Calculated properties

Compound  Symmetry  Case  Functional  Remark  ω_max(Γ) [cm-1]  experiment
MgO  P42/mnm  -  PET-OMAD-S (machine-learned potential)  without LO-TO splitting  590  MgO (rocksalt, Fm-3m): highest zone-centre phonon 396.5 cm⁻¹ (single crystal, 295 K, infrared reflectance)
IF3  Cmc21  under an applied pressure of 2 GPa  DFT (LDA)  doubtful: it relaxed to a cell whose proportions differ from the given one's by over 8%; without LO-TO splitting  554  -
RhCu2Al4  Cmmm  -  PET-OMat-S (machine-learned potential)  without LO-TO splitting  367  -
Sr2NH  P-3m1  on the lattice of Ba2NH  vdW-DF2  without LO-TO splitting  526  -
In3SbTe2  Immm  lattice fixed to that of Sc3SbTe2  PET-OMAD-S (machine-learned potential)  without LO-TO splitting  177  -
ordered In0.25Al0.75As  P3m1  -  PBEsol+SOC  without LO-TO splitting  368  -
WPtS3Se  Cm  -  r2SCAN+rVV10  without LO-TO splitting  400  -
ZrW2AlC2  P63/mmc  -  DFT (PBEsol)  without LO-TO splitting  684  -
ordered CdS0.8Te0.2  P3m1  lattice fixed to that of Hg5S4Te  MACE-MPA-0 (machine-learned potential)  without LO-TO splitting  259  -
CrB  Cmcm  +3.6% shear strain between [100] and [010]  DFT (r2SCAN)  without LO-TO splitting  834  -
ordered ZrS0.5Se0.5Te  P3m1  -  rVV10  without LO-TO splitting  292  -
Na2NiZnO4  P2/m  +2.4% uniaxial strain along [100]  DFT (PBEsol)  without LO-TO splitting  538  -
Ag4RhCu  I422  -  DFT (PBEsol)  without LO-TO splitting  298  -
Sr2ZnO2I2  C2/m  -  DFT (PBEsol)  without LO-TO splitting  650  -
ordered In0.2Al0.8Sb0.2As0.8  R3m  +1% (11-20) biaxial strain  PET-OMAD-S (machine-learned potential)  without LO-TO splitting  355  -
CdSiN2  R-3m  lattice fixed to that of CdCN2  DFT (PBEsol)  without LO-TO splitting  1363  -